First-principles data

Crystal; Symmetry; experiment; Theory; Cell volume per atom [A^3/atom]
Ba2V4Te3O18; C2/c; volume 15.09 Å³/atom (293 K, diffraction); r²SCAN; 15